[r2SCAN] tetragonal Sr2Cu2ZnO2Te2 in I4/mmm: energy of formation = -1.5 eV per atom
[r2SCAN+rVV10] rhombohedral Na2SiB3 in R-3m: energy of formation = -0.1 eV per atom
[r2SCAN+rVV10] trigonal YAlSiTe in P-3m1: energy of formation = -0.8 eV per atom
[r2SCAN] Ba3LaRu2O9 in P63/mmc: energy of formation = -2.5 eV per atom
[r2SCAN+rVV10] monoclinic MgIn2SiP4 in Pc: energy of formation = -0.4 eV per atom
[r2SCAN] monoclinic LiMgZn2GaO5 in C2: energy of formation = -2.1 eV per atom
[r2SCAN+rVV10] rhombohedral Rb5CuSb2 in R-3m: energy of formation = -0.5 eV per atom
[r2SCAN] V7Mn6Fe2 in I4/mmm: energy of formation = -0.2 eV per atom
[r2SCAN] hexagonal Zr5As4 in P63/mcm: energy of formation = -1.1 eV per atom
[r2SCAN] trigonal TiTa6V12WS38 in P-3: energy of formation = -1.1 eV per atom
[LDA] orthorhombic SmPt2Ge in Pnma: energy of formation = -1.0 eV per atom
[r2SCAN] rhombohedral VSeS in R3m: energy of formation = -0.9 eV per atom
[HSE06] ilmenite-type calcium metastannate: energy of formation = -2.3 eV per atom
[HSE06] triclinic Zn2Ti3O8 in P1: energy of formation = -2.7 eV per atom
[PBEsol] orthorhombic LaNiGa in Pnma: energy of formation = -0.6 eV per atom
[r2SCAN] RaCu2ThS4 in C2/m: energy of formation = -1.6 eV per atom
[HSE06] trigonal (NH4)6K3Mg7Ru2F27 in P-3: energy of formation = -2.0 eV per atom
[r2SCAN+rVV10] hexagonal CsTh2As2P in P63mc: energy of formation = -1.3 eV per atom
[r2SCAN] cubic CuHf31N32 in Pm-3m, NSP calculation: energy of formation = -1.8 eV per atom
[r2SCAN] monoclinic IrPt4Cu7Au2Ga2 in P2/m: energy of formation = -0.2 eV per atom
[r2SCAN] tetragonal Sc2MgC in P4/nmm: energy of formation = -0.4 eV per atom
[r2SCAN+U] monoclinic barium chromate(V) (Ba3Cr2O8) in C2: energy of formation = -2.7 eV per atom
[r2SCAN+rVV10] Cs2CuVTe4 in Fddd: energy of formation = -0.8 eV per atom
[r2SCAN] tetragonal Mn4ScN5 in I4/m: energy of formation = -0.9 eV per atom
[r2SCAN+rVV10] orthorhombic Zn2InAsSe2 in Pmn21: energy of formation = -0.6 eV per atom
[r2SCAN] Ba3LaBC25F5 in P1: energy of formation = -0.9 eV per atom
[r2SCAN] tetragonal ZrAl in P4/mmm: energy of formation = -0.5 eV per atom [experiment: ZrAl (Cmcm): formation enthalpy -106 kJ/mol (Knudsen effusion)]
[r2SCAN] Sc2S3 in R-3c: energy of formation = -2.2 eV per atom [experiment: Sc2S3 (Fddd): formation enthalpy -1171.5 kJ/mol (298 K)]
[r2SCAN+rVV10] monoclinic NaTl11Sr12Br24Cl12 in Cm, NSP calculation: energy of formation = -2.0 eV per atom
[r2SCAN+rVV10] tetragonal Cs2Cd2AsI3 in P-4m2: energy of formation = -1.1 eV per atom
[r2SCAN] tetragonal Zr2Ge in I4/mcm: energy of formation = -0.8 eV per atom
[r2SCAN+rVV10] monoclinic Y4PtTe5 in C2/m: energy of formation = -1.4 eV per atom